We ran optB86b-vdW on a nanosheet of SSeSn (two monolayers stacked with a 180° twist, sulfur above sulfur) and found that its computed band gap is 0.63 eV.

We ran PW91 on SnTi$_2$ [P6$_3$/mmc, hexagonal] and found that its computed band gap is 0.00 eV.

We ran HSE03 on a sheet of GeSSe (two layers, turned 180°, Se over S) (remark: doubtful: the step to a band edge, which was taken from another method's bands, may not hold here) and found that its computed band gap is 0.21 eV.

We ran PBE+D3(BJ) on a nanosheet of I$_2$Pb (180°-twisted bilayer with I directly above non-interfacial I) and found that its computed band gap is 2.44 eV.

We ran HSEsol on Cd$_2$SeTe [P3m1, trigonal] and found that its computed band gap is 1.01 eV.

Measurements on LiNbO3 (R3c) find an optical gap of 3.72 eV (single crystal, nominally pure, congruent composition (Li-deficient), optical transmission edge). When ferroelectric LiNbO3 [R3c] is calculated with GW (G₀W₀@PBE), the computed band gap is 5.02 eV.

When CrMoN$_2$ [P3m1, trigonal] (superlattice, 2/2 stacking) is calculated with DFT-LDA, the computed band gap is 0.00 eV.

When Cu2ScGaO4 [P-3m1] (1 + 1 superlattice) is calculated with hybrid DFT (HSE06), the computed band gap is 2.57 eV.

When IrPt [P-3m1, trigonal] (superlattice, 3/3 stacking) is calculated with DFT (PBEsol), the computed band gap is 0.00 eV.

When AlGaN$_2$ [P3m1, trigonal] (superlattice, 1/1 stacking) is calculated with HSE06@PBE, the computed band gap is 3.99 eV.

We ran HSE06@PBE on a sheet of MoTe2 (two layers, parallel, Te over a hollow) and found that its computed band gap is 1.43 eV.

Experimentally, O2Ti (P42/mnm) has a band gap of 3.1 eV (rutile, bulk). When rutile (O$_2$Ti) is calculated with LDA (VWN), the computed band gap is 1.80 eV.

We ran hybrid DFT (HSE06) on a sheet of InGaSe2 (two layers, parallel, Se over a hollow) and found that its computed band gap is 1.77 eV.

In the lab, O3SrTi (Pm-3m) shows a band gap of 3.1 eV (powder, diffuse reflectance). When cubic O$_3$SrTi [Pm-3m, cubic] is calculated with DFT (r2SCAN), the computed band gap is 2.22 eV.

We ran GW (G₀W₀@PBEsol) on Al$_2$AsP [R3m, rhombohedral] (superlattice, 1/1 stacking) and found that its computed band gap is 2.00 eV.

We ran mBJ on Ge$_3$Se$_4$Sn [Pm, monoclinic] and found that its computed band gap is 0.19 eV.

When SSeW (R3m) is measured, the optical gap is 1.84 eV (film, 1 layer, photoluminescence band centre). We ran HSE06@PBE on SSeW [R3m, rhombohedral] (superlattice, 1/1 stacking) and found that its computed band gap is 1.28 eV.

When a nanosheet of BiSbTe$_3$ (two monolayers stacked with a 180° twist, tellurium above tellurium) is calculated with hybrid DFT (HSE06), the computed band gap is 1.00 eV.

When a sheet of BiSbSTe2 (two layers, parallel, Te over Te) is calculated with HSE06@PBE, the computed band gap is 1.00 eV.

When VTaO4 [I-4m2] is calculated with DFT (PBE), the computed band gap is 0.00 eV.

When a nanosheet of GaInTe$_2$ (parallel-stacked bilayer, Te on top of Te) is calculated with HSE06@PBE, the computed band gap is 1.61 eV.

When a nanosheet of CGe (2L, θ = 180°, C atop Ge) is calculated with hybrid DFT (HSE06), the computed band gap is 2.64 eV.

We ran hybrid DFT (HSE06) on a nanosheet of CdCl$_2$ (2L, θ = 0°, Cl aligned over a deeper Cl atom) and found that its computed band gap is 5.17 eV.

We ran rVV10 on NbWSSe3 [Pmm2] and found that its computed band gap is 0.00 eV.